r²SCAN+rVV10 predicts that HgZnGeTe4 in I-4 has an average volume per atom of 31.2 Å^3/atom.
GGA-PBE gives B2 PdBe in Pm-3m an average volume per atom of 11.3 Å^3/atom. Measurements on PdBe (Pm-3m) find a volume of 11.13 Å³/atom (diffraction).
r²SCAN+rVV10 predicts that LuCuTe2 in P3m1 has an average volume per atom of 26.9 Å^3/atom.
GGA-PBEsol predicts that Zr3Nb2Ga3 in P6_3/mcm has an average volume per atom of 18.4 Å^3/atom.
r²SCAN predicts that Sc4Se4S in I4/m has an average volume per atom of 21.6 Å^3/atom.
r²SCAN+rVV10 gives TaSeF3 in Cc an average volume per atom of 18.3 Å^3/atom.
HSE gives Li2TiO3 in Imm2 an average volume per atom of 8.6 Å^3/atom. Experiment gives Li2TiO3 (C2/c) a volume of 8.86 Å³/atom (diffraction).
r²SCAN+D4 gives BiCl3 in Cmcm an average volume per atom of 25.4 Å^3/atom. As measured, BiCl3 (Pna21) has a volume of 27.58 Å³/atom (diffraction).
r²SCAN+rVV10 predicts that Rh2IrPt4Cu2 in I4/mmm has an average volume per atom of 13.8 Å^3/atom.
r²SCAN predicts that ZnAl2Se4 in Fd-3m has an average volume per atom of 21.2 Å^3/atom. Measurements on ZnAl2Se4 (I-4) find a volume of 23.58 Å³/atom (diffraction).
r²SCAN predicts that RbK(BrO3)2 in R3m has an average volume per atom of 17.5 Å^3/atom.
r²SCAN+rVV10 gives TaS3 in P2_1/m an average volume per atom of 18.1 Å^3/atom. Experimentally, TaS3 (C2/m) has a volume of 19.46 Å³/atom (293 K, diffraction).
r²SCAN predicts that pyrite-type PtAs2 has an average volume per atom of 18.1 Å^3/atom. As measured, it has a volume of 17.70 Å³/atom (diffraction).
rev-vdW-DF2 predicts that ZrI in P4/nmm has an average volume per atom of 27.2 Å^3/atom.
r²SCAN gives Rh2PdH2 in I-4m2 an average volume per atom of 10.1 Å^3/atom.
HSE gives LiGaO2 in Pna21 an average volume per atom of 10.8 Å^3/atom. In the lab, it shows a volume of 10.75 Å³/atom (diffraction).
r²SCAN gives SrBePF in P4/nmm an average volume per atom of 16.3 Å^3/atom.
optB86b-vdW predicts that IrBr2F2 in Cmmm has an average volume per atom of 18.0 Å^3/atom.
r²SCAN+rVV10 predicts that Li2CeCl6 in P-31m has an average volume per atom of 23.9 Å^3/atom.
r²SCAN gives CsCuH2 in C2/c an average volume per atom of 19.5 Å^3/atom.
r²SCAN+rVV10 predicts that Sc2Cr2Se3S3 in R3 has an average volume per atom of 20.3 Å^3/atom.
r²SCAN+U predicts that TiNb3O6 in R-3 has an average volume per atom of 13.1 Å^3/atom.
vdW-DF-cx predicts that TlOH in P-3m1 has an average volume per atom of 17.2 Å^3/atom.
r²SCAN predicts that Tl2Be5S6 in P-4m2 has an average volume per atom of 18.0 Å^3/atom.